## orthorhombic ordered PbHf₀.₅Ti₀.₅O₃ (Pmm2), biaxially strained by +1% in the (001) plane, cell otherwise fixed
HSE06 hybrid DFT results
theoretical bandgap energy: 3.6 eV

## SnSi4Ge5 (R3m), -2.25% biaxial strain in the (0001) plane, other dimensions held
GFN1-xTB (tight binding) results
theoretical bandgap energy: 0.0 eV

## rock-salt InN (Fm3̄m), keeping the HfN lattice
DFT (PBEsol) results
remark: doubtful
theoretical bandgap energy: 0.7 eV
lab value: unstrained InN (P63mc): band gap = 0.7 eV (approximate)

## monoclinic Se₃Cl₂ (P2₁/c)
r2SCAN+D3(BJ) results
theoretical bandgap energy: 1.8 eV

## trigonal ordered ZrPtS₀.₅Se₃.₅ (P3m1)
optB86b-vdW results
theoretical bandgap energy: 0.0 eV

## Zr2SnHfO8 (I-42m)
DFT (PBE) results
theoretical bandgap energy: 3.6 eV

## monoclinic VTaZrSi₆ (P2)
DFT (PBEsol) results
theoretical bandgap energy: 0.0 eV

## orthorhombic Nb₃Ta₂CN₄ (Amm2)
DFT (PBEsol) results
theoretical bandgap energy: 0.0 eV

## 4H-SiC, under biaxial strain of -0.75% in the (0001) plane
DFT-LDA results
theoretical bandgap energy: 2.1 eV
lab value: unstrained SiC (4H, P63mc): band gap = 3.26 eV (below 5 K)

## α-Zn₃P₂, -2% uniaxial strain parallel to [110]
HSE06@PBE results
theoretical bandgap energy: 1.0 eV
lab value: unstrained Zn3P2 (tetragonal, P42/nmc): band gap = 1.5 eV (direct)

## orthorhombic Re₂YSiC (Cmcm), +0.75% uniaxial strain parallel to [100]
DFT (PBEsol) results
theoretical bandgap energy: 0.0 eV

## Ga2SeS (P-6m2)
HSE06@PBE results
theoretical bandgap energy: 1.9 eV

## rhombohedral ordered InGa₀.₅Al₀.₅S₃ (R3), pressure: 1 GPa
GW (G0W0 from PBE) results
theoretical bandgap energy: 1.5 eV

## orthorhombic AlBP₂ (Amm2)
rev-vdW-DF2 results
theoretical bandgap energy: 0.0 eV

## monoclinic TaRuTe₄ (P2/m)
DFT-LDA results
theoretical bandgap energy: 0.0 eV

## h-BN (P6₃/mmc), under biaxial strain of +1% in the (0001) plane
HSE06@PBE results
theoretical bandgap energy: 4.7 eV
lab value: unstrained BN (hexagonal, P63/mmc): band gap = 5.9 eV

## ScAl3N4 (Pm-3m), at 8 GPa
PBE0 results
theoretical bandgap energy: 4.1 eV

## triclinic Al₂GaInS₅O (P1), under biaxial strain of +1.5% in the (001) plane
HSE06 hybrid DFT results
theoretical bandgap energy: 2.2 eV

## trigonal In₃PAs₂ (P3m1), P3m1 ordered phase, 17% dissimilar pairs
HSEsol results
theoretical bandgap energy: 0.6 eV
lab value: In3PAs2 (alloy, F-43m): band gap = 0.7 eV (0 K, transmission edge and photoluminescence)

## ordered W₀.₅Mo₀.₅O₃, sheet, +1.6% equibiaxial in-plane strain
HSE06@PBE results
theoretical bandgap energy: 3.3 eV

## δ-WC, sheared by +3.6% between the [11̄00] and [112̄0] axes
DFT (PBEsol) results
theoretical bandgap energy: 0.0 eV
lab value: unstrained WC (P-6m2): band gap = 0 eV (a metal, no gap)

## rhombohedral InBAsSb (R3m)
r2SCAN+D3(BJ) results
theoretical bandgap energy: 0.3 eV

## ordered Sn₀.₅Ge₀.₅Sb₂Te₄, sheet, +2% uniaxial strain along the shortest lattice vector, other dimensions fixed
DFT (PBE) results
theoretical bandgap energy: 0.5 eV

## monoclinic ordered NaAl₀.₅In₀.₅Si₂O₆ (C2)
mBJ results
theoretical bandgap energy: 6.4 eV

## orthorhombic P₂TeO₈ (Pnnm), Pnnm before geometry optimization
HSE06@PBE results
theoretical bandgap energy: 1.6 eV

## monoclinic ordered Mo₀.₅W₀.₅S₂ (Cm)
PBE+D3(BJ) results
theoretical bandgap energy: 0.8 eV
lab value: Mo0.5W0.5S2 (alloy, P63/mmc): band gap = 1.4 eV (photoluminescence at ambient conditions)

## orthorhombic CuY₂NaS₄ (Cmcm), -0.75% uniaxial strain parallel to [001]
DFT (PBEsol) results
theoretical bandgap energy: 0.8 eV

## ζ′-GaAg₂, pressure: 1.5 GPa
rSCAN results
theoretical bandgap energy: 0.0 eV

## trigonal ordered Mg₀.₂₅Cd₀.₂₅Zn₀.₅S (P3m1), +3% uniaxial strain parallel to [0001]
PBE0@PBE results
theoretical bandgap energy: 3.3 eV

## monoclinic In₂GeSiO₇ (Cm)
DFT (PBE) results
theoretical bandgap energy: 2.3 eV

## BaCdS2 (R-3m), at 6 GPa
DFT (PBE) results
theoretical bandgap energy: 2.1 eV

## orthorhombic PtPdSi₂ (Pmc2₁)
DFT (PBEsol) results
theoretical bandgap energy: 0.0 eV